Calculated properties

Q: What does RPBE give for simple cubic arsenic?
A: The V/N is 20.8 Å³ per atom.
Experimentally, As (R-3m) has a volume of 21.53 Å³/atom (diffraction).

Q: What does SevenNet-0 (machine-learned potential) give for orthorhombic ordered Sn0.25Si0.75 (Pmma) (uniaxial strain ε = +1.5% along [010])?
A: The V/N is 23.5 Å³ per atom.

Task: estimate the PET-OMat-S (machine-learned potential) result for a 2D sheet of BiSbSe2Te (-2% in-plane biaxial strain).
Answer: frequency of the lowest Γ-point optical mode (negative values denote imaginary frequencies) 43.10 cm^-1

Task: estimate the PBE+D3(BJ) result for a sheet of CdSnBr6 (on the lattice of ZnSnBr6) (remark: doubtful).
Answer: me* 1.96 m0